Compound & Space group & System & Method & V/N [Å3/atom] & observed \\
\hline
Ag3P11 & Cm & - & r2SCAN & 20.5 & volume = 20.31 Å³/atom (diffraction) \\
RhPtAs & F-43m & - & AM05 & 15.8 & - \\
FrCsAg2Te2 & P-3m1 & - & HSE06 & 38.9 & - \\
tetragonal TiRh$_2$Al$_3$ & P4/mmm, tetragonal & - & MACE-MPA-0 (machine-learned potential) & 14.5 & - \\
orthorhombic Si$_2$Te & Cmcm, orthorhombic & at 4 GPa & optB88-vdW & 24.1 & - \\
monoclinic GaAl$_3$PNAs$_2$ & Cm, monoclinic & - & SCAN+rVV10 & 18.4 & - \\
Nb2VMoC4 & R3m & - & SevenNet-l3i5 (machine-learned potential) & 10.6 & - \\
Ti2WNi & P4/mmm & - & r2SCAN & 14.7 & - \\
monoclinic OsRuAs$_4$ & P2/m, monoclinic & - & LDA & 16.4 & - \\
Nb3VAu4 & I4/mmm & - & r2SCAN & 17.0 & - \\
NaLiCdO2 & P3m1 & +1.5% biaxial strain in the (11-20) plane & r2SCAN+D4 & 12.5 & - \\
LaTiPt2Ga & I-4m2 & - & vdW-DF-cx & 19.7 & - \\
TiVC & I-42d & - & r2SCAN+SOC & 12.0 & - \\
MgLa2SiO6 & I4/m & - & mBEEF & 11.0 & - \\
monoclinic ScAlTa$_2$O$_8$ & P2/m, monoclinic & - & PET-OMAD-S (machine-learned potential) & 11.0 & - \\
TiRh4Al3 & I4/mmm & - & HSE06 & 13.5 & - \\